We ran PBEsol+SOC on Ru3AlNi2 (space group P3m1) and found that its density of states within about 0.2 eV of the Fermi level is 0.833 states/eV per atom.
When LuPd2Si2 (space group I4/mmm) is calculated with DFT (PBEsol), the formation energy is -0.95 eV/atom.
We ran r2SCAN meta-GGA on Al₂NiCo₅ (space group I4/mmm, No. 139) and found that its density is 7.469 g/cm³, its mean distance to the nearest neighbour is 2.480 Å, its lattice constant a is 4.960 Å, its lattice constant c is 7.363 Å, its mean distance from Ni to its 12 nearest neighbours is 2.521 Å and its mean distance from Co to its 12 nearest neighbours is 2.521 Å.
We ran PBEsol+D3 on I₄Br₃F (space group Imm2, No. 44) (remark: doubtful: it relaxed to a cell whose proportions differ from the given one's by over 8%) and found that its formation energy is -0.89 eV/atom.
When Pd₂LaSb (space group R-3m, No. 166) is calculated with DFT (PBEsol) (remark: doubtful), the resistivity at 300 K is 27.6 μΩ cm.
We ran DFT (PBEsol) on B₂CTe (space group I-42d, No. 122) and found that its shear modulus (Hill average) is 143.1 GPa, its Young's modulus (Hill average) is 336.8 GPa, its elastic constant C11 is 342.9 GPa, its elastic constant C12 is 61.96 GPa, its elastic constant C13 is 110.6 GPa and its elastic constant C33 is 313.5 GPa.
We ran r2SCAN meta-GGA on MgGeTe₂ (space group R-3m, No. 166) and found that its lattice constant a is 4.242 Å, its lattice constant c is 20.62 Å, its density is 5.457 g/cm³ and its mean distance to the nearest neighbour is 2.987 Å.
When CrCu₂S₄ (space group P-42m, No. 111) (-1% biaxial strain in the (001) plane) is calculated with DFT-LDA, the lowest optical phonon at the zone centre (negative if imaginary) is 94.97 cm⁻¹.
We ran r2SCAN meta-GGA on AuPtSr₂ (space group Amm2, No. 38) and found that its formation energy is -0.87 eV/atom.
When CuW₇ (space group C2/m, No. 12) is calculated with DFT-LDA, the computed band gap is 0.00 eV.
When LaAuZnAl2 (space group I-4m2) is calculated with BLYP, the formation energy is -0.65 eV/atom.
When Cd₇MgSSe₇ (space group P3m1, No. 156) is calculated with PET-OMAD-S+D3(BJ) (machine-learned potential), the elastic constant C44 is 10.90 GPa, the Poisson's ratio (Hill average) is 0.395, the longitudinal speed of sound in a polycrystal is 3.656 km/s, the transverse speed of sound in a polycrystal is 1.521 km/s and the elastic Debye temperature is 171.6 K.
When LiICl₂ (space group R-3m, No. 166) is calculated with HSE06 hybrid DFT (remark: without LO-TO splitting), the highest zone-center phonon is 488 cm-1.
When hexagonal diamond Si (space group P63/mmc) is calculated with GW (G0W0@r²SCAN), the computed smallest direct gap is 1.785 eV. In experiments on Si (Fd-3m), the smallest direct gap is 3.29 eV (single crystal, 300 K, low-field Schottky-barrier electroreflectance).
When Mo4Al3 (space group P6/mmm) is calculated with HSEsol, the computed band gap is 0.00 eV.
We ran DFT (PBEsol) on W3Mo5 (space group P-4m2) and found that its elastic constant C44 is 126.6 GPa, its Poisson's ratio (Hill average) is 0.295, its longitudinal speed of sound in a polycrystal is 5.934 km/s, its transverse speed of sound in a polycrystal is 3.200 km/s and its elastic Debye temperature is 426.9 K.
When SnHgAgCuSe₂Te₂ (space group C2, No. 5) is calculated with r2SCAN meta-GGA, the volume is 29.2 Å³/atom.
When K4H2ClBr (space group P2/m) (+3% biaxial strain in the (001) plane, other dimensions held) is calculated with PBEsol+D3 (remark: without LO-TO splitting), the highest zone-center phonon is 571 cm-1.
When TaRb₂FrO₄ (space group I-42m, No. 121) (-2% biaxial strain in the (001) plane) is calculated with r²SCAN+D3(BJ)-ATM, the lowest optical phonon at the zone centre (negative if imaginary) is -38.42 cm⁻¹, the mean electronic relative permittivity is 2.750, the long-wavelength refractive index (mean over directions) is 1.658 and the birefringence (extraordinary less ordinary index) is -0.014.
When Hg₂SSe (space group I-42d, No. 122) is calculated with DFT-LDA, the formation energy is -0.25 eV/atom.
When ZrSe₃ (space group P2₁/m, No. 11) (+3% biaxial strain in the (001) plane, other dimensions held) is calculated with rVV10, the energy relative to the unstrained cell is 15.99 meV/atom and the mean in-plane stress, positive in tension is 3.205 GPa.
When AgBiSeS (space group P3m1, No. 156) is calculated with SevenNet-0 (machine-learned potential) (remark: without LO-TO splitting), the highest zone-center phonon is 272 cm-1.
When InKS (space group Cmcm, No. 63) is calculated with r2SCAN meta-GGA, the volume is 29.7 Å³/atom.
We ran DFT-LDA on SbTaO₄ (space group I4₁/a, No. 88) (remark: doubtful: it includes the strain energy of another functional's geometry) and found that its formation energy is -2.45 eV/atom.